Computed values

DFT (PBEsol) predicts that TiCo2B4 in Immm, #71 has a N(E) within ~0.2 eV of EF of 0.453 states/eV per atom.

vdW-DF predicts that NbF5 in P4/n, #85 (at 6 GPa) has an electron band mass of 2.68 m0.

r2SCAN meta-GGA predicts that Ca2GaTe4 in P21/m, #11 (on the lattice of Ba2GaTe4) (remark: doubtful: the result may have an error that comes from the set-up or the analysis) has a mean distance between the Ca site and its first-shell neighbors of 3.660 Å.

HSE06+D3 predicts that CaPS3 in R-3 (+1.5% uniaxial strain along [1-100]) has an atomic volume of 24.5 Å³/atom.

r2SCAN meta-GGA gives VS2 in Fd-3m, #227 a calculated band gap Eg of 0.00 eV.

r2SCAN+D3(BJ) gives TaPtSe3Te in Cm, #8 (+1% biaxial strain in the (100) plane) an atomic volume of 23.8 Å³/atom.

HSE12s gives Cu3VSSe3 in R3m a C13 of 21.66 GPa, a C33 of 52.16 GPa, a C44 of 23.10 GPa, a polycrystalline Poisson's ratio ν (Hill average) of 0.248, a polycrystalline longitudinal sound velocity of 3.482 km s⁻¹ and a vt (polycrystal) of 2.015 km s⁻¹.

r2SCAN meta-GGA predicts that MnMoAs2 in Pmn21, #31 (spins parallel) has a N(E) within ~0.4 eV of EF of 0.375 states/eV per atom, a spin polarization near the Fermi level of -14.69 % and a maximum local spin moment of 3.383 Bohr magnetons.

PBEsol+D3(BJ) predicts that SbGa3P4 in P3m1, #156 has a ΔEf of -0.06 eV per atom.

SevenNet-0 (machine-learned potential) predicts that CdPb4S4Se in R3m, #160 (+2.25% uniaxial strain along [11-20], other dimensions held) has a strain-induced change in total energy of 2.645 meV atom⁻¹ and a uniaxial stress (tension positive) of 1.309 GPa.

DFT-LDA gives B2 RuAl in Pm-3m, #221 (-0.8% biaxial strain in the (110) plane) a N(E) within ~0.2 eV of EF of 0.740 states/eV per atom, a Fermi-surface average of vF of 5.890 10⁵ m/s, a strain-induced change in total energy of 2.415 meV atom⁻¹ and a half-trace of the in-plane stress tensor (compression negative) of -3.719 GPa.

optB86b-vdW predicts that Fe2CoMn3 in P2/m (-0.5% biaxial strain in the (010) plane) has a total magnetic moment per atom of 0.00 Bohr magnetons per atom.

r2SCAN meta-GGA predicts that Rb2SbSeCl5 in I4mm has a ΔEf of -1.37 eV per atom.

r2SCAN+D3(BJ) gives VSSe in Cm a ρ_calc of 4.752 g/cc, an average nearest-neighbor distance of 2.395 Å, a unit-cell parameter a of 12.51 Å, a b-axis lattice constant of 3.248 Å, a c of 5.613 Å and an angle β between the conventional lattice vectors a and c of 96.94 degrees.

B1WC gives ordered MgPbS1.5Se0.5 in Cmm2, #35 a calculated lowest direct bandgap of 1.936 eV.

OFR2 predicts that Pt9LiAg2 in P-3m1 (+1.6% biaxial strain in the (0001) plane) has a N(E) within ~0.4 eV of EF of 0.815 states/eV per atom.

r2SCAN meta-GGA predicts that KMnCl3 in Pm-3m (at 1 GPa) (remark: doubtful) has an electron band mass of 2.90 m0.

DFT (PBEsol) gives Y2Zn17 in R-3m, #166 (-1.2% biaxial strain in the (0001) plane) an atomic volume of 14.8 Å³/atom. In the lab, unstrained Y2Zn17 (R-3m) shows a volume of 16.07 Å³/atom (diffraction).

r2SCAN meta-GGA predicts that Hg3SSe2 in P3m1, #156 (on the lattice of Cd3SSe2) has an average nearest-neighbor distance of 2.610 Å and an average Hg-site bond length (4 nearest neighbors) of 2.623 Å.

HSE06 hybrid DFT predicts that ordered Cs2Cd0.5Zn0.5Ge in C2/m, #12 (-3% biaxial strain in the (001) plane) has a calculated lowest direct bandgap of 0.914 eV.

DFT (PBEsol) predicts that InB2NAsP in Pm, #6 has an atomic volume of 13.7 Å³/atom.

LAK gives Nb2Ru3Sn2 in R3m, #160 a calculated lowest direct bandgap of 1.115 eV.

DFT-LDA predicts that WPd4 in I4/m, #87 (remark: doubtful: the average over energy may be far from the value at the Fermi level itself, and can even change the other way) has a N(E) within ~0.2 eV of EF of 0.761 states/eV per atom.

evGW0@r2SCAN gives ordered In0.5Al0.5P0.5As0.5 in Cm, #8 a calculated lowest direct bandgap of 2.039 eV.